First-principles data

formula & symmetry & case & measured & theory & result \\
\hline
ordered CaTiSn0.5Si0.5O5 & C2 & +2.25% biaxial strain in the (010) plane & - & PBEsol & calculated Eg 2.64 eV \\
AgAlSe2 & R-3m & - & AgAlSe2 (I-42d): band gap = 2.7 eV (powder, diffuse reflectance) & HSE06 & calculated Eg 1.80 eV \\
Mg4PtCuGe2 & P-6m2 & - & - & PBEsol & density of states within about 0.2 eV of the Fermi energy 0.348 states/eV per atom; GH 33.80 GPa; polycrystalline Young's modulus (Hill) 88.68 GPa; elastic tensor component C11 143.0 GPa; elastic tensor component C12 94.54 GPa; elastic tensor component C13 34.35 GPa \\
Sc2CoIn & P4/mmm & -1.5% biaxial strain in the (100) plane & - & v2-sregTM & calculated Eg 0.00 eV \\